Simulation summary

We ran r2SCAN+SOC on HgAg$_2$Br$_2$I$_2$ (space group P1) and found that its volume is 35.0 Å³/atom.

We ran r2SCAN+SOC on TaHf$_4$N$_4$ (space group I4/m) and found that its volume is 12.5 Å³/atom.

When PbCoRhTi (space group F$\bar{4}$3m) is calculated with SevenNet-0 (machine-learned potential) (remark: not the ground state), the volume is 16.1 Å³/atom.

We ran HISS on TlSe-type In$_{0.5}$Ga$_{0.5}$Se and found that its volume is 26.0 Å³/atom.

We ran r2SCAN+rVV10 on PtCo$_2$ (space group Cmcm) and found that its volume is 12.3 Å³/atom.

When PdVTa$_4$ (space group Amm2) is calculated with MACE-MPA-0 (machine-learned potential), the volume is 16.9 Å³/atom.

We ran r2SCAN on Bi$_3$Sn$_4$Cs (space group P4/mmm) and found that its volume is 37.2 Å³/atom.

When ordered Hf$_{0.5}$Ti$_{2.5}$C$_2$ (space group P3m1) (external pressure of 8 GPa) is calculated with HSE06, the volume is 12.0 Å³/atom.

When Sc$_2$GeSe$_4$ (space group C2/m) is calculated with HSE06, the volume is 24.6 Å³/atom.

When Cu2OCl2 (space group Fddd) is calculated with PBEsol, the volume is 17.6 Å³/atom. When it is measured, the volume is 17.32 Å³/atom (293 K, diffraction).

We ran r2SCAN on Ni$_2$Hf$_2$SiGe$_3$ (space group Amm2) and found that its volume is 15.3 Å³/atom.

When V2Ta3Nb2C7 (space group R3m) (+0.8% uniaxial strain along [0001]) is calculated with PBEsol, the volume is 10.4 Å³/atom.

We ran PET-OMat-S (machine-learned potential) on Ni3Sn (space group P63/mmc) and found that its volume is 12.9 Å³/atom. In the lab, it shows a volume of 12.89 Å³/atom (diffraction).

We ran SevenNet-l3i5 (machine-learned potential) on Pd$_3$Ni$_3$Co$_2$ (space group P2/m) and found that its volume is 12.7 Å³/atom.

When Ir3Ge7-type molybdenum antimonide (uniaxially strained by -1% along [001]) is calculated with r2SCAN, the volume is 22.2 Å³/atom.

We ran HSE06 on CaPdBN (space group P4/nmm) and found that its volume is 13.6 Å³/atom.

We ran HSE06 on MoPbF$_6$ (space group P312) and found that its volume is 17.6 Å³/atom.

When GaHg$_2$NaS$_4$ (space group I$\bar{4}$2m) is calculated with PET-MAD-S 1.6 (machine-learned potential), the volume is 24.6 Å³/atom.

We ran PBEsol on Pd$_2$NiCo (space group P$\bar{6}$m2) and found that its volume is 12.8 Å³/atom.

We ran PBEsol on yttrium sulfide (space group Fddd) and found that its volume is 25.0 Å³/atom. Experimentally, Y2S3 (P21/m) has a volume of 23.57 Å³/atom (293 K, diffraction).

We ran r2SCAN on gallium antimonide (ε$_{biax}$ = -0.8% in the (001) plane) and found that its volume is 28.6 Å³/atom.

We ran r2SCAN on Ruddlesden-Popper barium orthostannate (space group I4/mmm) (uniaxially strained by +1% along [110]) and found that its volume is 16.6 Å³/atom. In experiments on unstrained Ba2SnO4 (I4/mmm), the volume is 16.17 Å³/atom (diffraction).

We ran PET-OMat-S (machine-learned potential) on Cr3Co (space group Pm-3n) (+0.8% uniaxial strain along [001]) and found that its volume is 11.3 Å³/atom.

We ran LDA on B2 AlPd (space group Pm$\bar{3}$m) and found that its volume is 13.8 Å³/atom.